First-principles data

Crystal  Space group  System  Method  Cell volume per atom [Å^3/atom]  experimental value
AlBGa2Sb4  I-42m  -  r2SCAN-L  26.0  -
In4O8Sn  C2/m  -2.4% axial strain in the [001] direction  r2SCAN  14.4  -
SbSc2Sn  R-3m  -  PBEsol  24.4  -
Cs2PdTe2  Immm  -  r2SCAN  39.0  -
kesterite Ag2Se4SiZn  -  -  rMS-RPBEl  24.7  -
Ba2O6PbSn  C2/m  +1% axial strain in the [100] direction  MACE-MPA-0 (machine-learned potential)  15.6  -
C4HfNbTi2  Cmmm  -  r2SCAN+SOC  11.0  -
HfS2Se2Te2Zr2  Cm  (001)-plane biaxial strain: +1.2%  rVV10  27.9  -
Br2OS  P2_1/m  -  PBEsol+D3(BJ)  23.5  -
AsIn3PSb  Cm  -  r2SCAN+SOC  29.7  -
La2NScSn  P4/mmm  -  AM05  23.2  -
zinc-blende GaN  F-43m  +2.25% uniaxial strain along [111]  Stillinger-Weber (force field)  11.6  unstrained GaN (P63mc): volume 11.52 Å³/atom (diffraction)
AlSc2Zn  P4/mmm  -  SG4  18.5  -
MgZn3Te4  P3m1  -  LDA  28.2  -
Br2NbTe2  P-1  -  r2SCAN+D3(BJ)  29.5  -
Mg2TiTaN4  P2/m  -  SevenNet-0 (machine-learned potential)  10.3  -